DFT results

Cd1 O1 (F-43m)
functional: MACE-MPA-0 (machine-learned potential)
remark: without LO-TO splitting
highest-frequency Γ mode without LO–TO splitting: 309 cm-1
experimental value: Cd1 O1 (rocksalt, Fm-3m): highest zone-centre phonon = 262 cm⁻¹ (infrared measurements)

As1 Na1 Zn1 (P4/nmm)
functional: r2SCAN
remark: without LO-TO splitting
highest-frequency Γ mode without LO–TO splitting: 228 cm-1

B2 ScRu (Pm-3m), +3% biaxial strain in the (111) plane, other dimensions held
functional: PET-OMAD-S (machine-learned potential)
remark: without LO-TO splitting
highest-frequency Γ mode without LO–TO splitting: 202 cm-1

cubic diamond (C)
functional: PBEsol
remark: without LO-TO splitting
highest-frequency Γ mode without LO–TO splitting: 1306 cm-1
experimental value: highest zone-centre phonon = 1332 cm⁻¹ (diamond, single crystal, T2g, Raman)

Ge1 O6 Zr2 (C2)
functional: rigid-ion Morse (force field)
remark: doubtful: it relaxed to a cell whose proportions differ from the given one's by over 8%; without LO-TO splitting
highest-frequency Γ mode without LO–TO splitting: 974 cm-1

kotulskite (PdTe)
functional: PBEsol
remark: without LO-TO splitting
highest-frequency Γ mode without LO–TO splitting: 186 cm-1

Fe1 P1 Zr1 (P-62m)
functional: SevenNet-l3i5 (machine-learned potential)
remark: without LO-TO splitting
highest-frequency Γ mode without LO–TO splitting: 380 cm-1

Ti3AlN (Pm-3m), at 1.5 GPa
functional: PBEsol+U
remark: without LO-TO splitting
highest-frequency Γ mode without LO–TO splitting: 641 cm-1

nitratine (NaNO3) (R-3c)
functional: LDA
remark: without LO-TO splitting
highest-frequency Γ mode without LO–TO splitting: 1437 cm-1
experimental value: NaNO3 (R-3c): highest zone-centre phonon = 1384 cm⁻¹ (powder, film, micro-Raman)

Ag1 Cl2 Cu1 (P3m1), +2.4% biaxial strain in the (0001) plane
functional: PET-OMat-S (machine-learned potential)
remark: without LO-TO splitting
highest-frequency Γ mode without LO–TO splitting: 234 cm-1

inverse perovskite Ca3SnO, +0.75% uniaxial strain along [001]
functional: PBE
remark: without LO-TO splitting
highest-frequency Γ mode without LO–TO splitting: 283 cm-1

As1 In4 P3 (R-3m)
functional: MACE-MPA-0 (machine-learned potential)
remark: without LO-TO splitting
highest-frequency Γ mode without LO–TO splitting: 231 cm-1

MgHfTa2O8 (C2)
functional: SevenNet-l3i5 (machine-learned potential)
remark: without LO-TO splitting
highest-frequency Γ mode without LO–TO splitting: 808 cm-1

Hf1 S1 Se1 (C2/m)
functional: PET-OMAD-S+D3(BJ) (machine-learned potential)
remark: without LO-TO splitting
highest-frequency Γ mode without LO–TO splitting: 307 cm-1

C2 Si1 Ti1 (P3m1)
functional: PET-OMat-S+D3(BJ) (machine-learned potential)
remark: without LO-TO splitting
highest-frequency Γ mode without LO–TO splitting: 845 cm-1

rock-salt TiN (Fm-3m), +2% biaxial strain in the (001) plane
functional: LDA
remark: without LO-TO splitting
highest-frequency Γ mode without LO–TO splitting: 573 cm-1

O6 Sr2 Ti1 Zr1 (Fm-3m)
functional: PBEsol
remark: without LO-TO splitting
highest-frequency Γ mode without LO–TO splitting: 845 cm-1

Ga1 N3 Sc1 Y1 (P3m1)
functional: PBE
remark: without LO-TO splitting
highest-frequency Γ mode without LO–TO splitting: 597 cm-1

Ce1 O1 Se1 (F-43m)
functional: PBEsol
remark: without LO-TO splitting
highest-frequency Γ mode without LO–TO splitting: 229 cm-1

Ge1 Si3 (P-4m2)
functional: PBEsol
remark: without LO-TO splitting
highest-frequency Γ mode without LO–TO splitting: 486 cm-1
experimental value: Si0.75Ge0.25 (diamond-type random alloy, Fd-3m): highest zone-centre phonon = 502 cm⁻¹ (film, 300 K, Raman scattering)

Ni8PI (P-4)
functional: PET-OMat-S (machine-learned potential)
remark: without LO-TO splitting
highest-frequency Γ mode without LO–TO splitting: 438 cm-1

Al2 B1 N3 (Immm)
functional: PBEsol
remark: without LO-TO splitting
highest-frequency Γ mode without LO–TO splitting: 803 cm-1

Ge1 Ir1 Ni1 (Amm2)
functional: MACE-MPA-0 (machine-learned potential)
remark: without LO-TO splitting
highest-frequency Γ mode without LO–TO splitting: 283 cm-1

N2 O1 Ti2 (Cmc21)
functional: MACE-MPA-0 (machine-learned potential)
remark: without LO-TO splitting
highest-frequency Γ mode without LO–TO splitting: 744 cm-1

Ga3 N4 Sc1 (Pm-3m), +1.5% biaxial strain in the (110) plane
functional: PBEsol
remark: doubtful; without LO-TO splitting
highest-frequency Γ mode without LO–TO splitting: 571 cm-1

Ge1 Pd4 Si3 (P21/m)
functional: SevenNet-0 (machine-learned potential)
remark: without LO-TO splitting
highest-frequency Γ mode without LO–TO splitting: 329 cm-1

Cu1 In2 Sn1 (P-3m1)
functional: SevenNet-0 (machine-learned potential)
remark: doubtful: it relaxed to a cell whose proportions differ from the given one's by over 8%; without LO-TO splitting
highest-frequency Γ mode without LO–TO splitting: 144 cm-1

cubic K2SnBr6 (Fm-3m), -0.5% biaxial strain in the (110) plane
functional: PET-MAD-S 1.6 (machine-learned potential)
remark: without LO-TO splitting
highest-frequency Γ mode without LO–TO splitting: 218 cm-1

La1 Mg1 Si1 (I41md)
functional: MACE-MPA-0 (machine-learned potential)
remark: without LO-TO splitting
highest-frequency Γ mode without LO–TO splitting: 344 cm-1

Ge3 Si1 (P3m1)
functional: MACE-MPA-0 (machine-learned potential)
remark: without LO-TO splitting
highest-frequency Γ mode without LO–TO splitting: 340 cm-1

CdCl2-type CoCl2 (R-3m), -2.25% biaxial strain in the (0001) plane
functional: rev-vdW-DF2
remark: without LO-TO splitting
highest-frequency Γ mode without LO–TO splitting: 260 cm-1

fluorite MgF2, -2% uniaxial strain along [110]
functional: rSCAN
remark: without LO-TO splitting
highest-frequency Γ mode without LO–TO splitting: 420 cm-1
experimental value: unstrained MgF2 (rutile, P42/mnm): highest zone-centre phonon = 511.2 cm⁻¹ (single crystal, 300 K, Raman spectroscopy)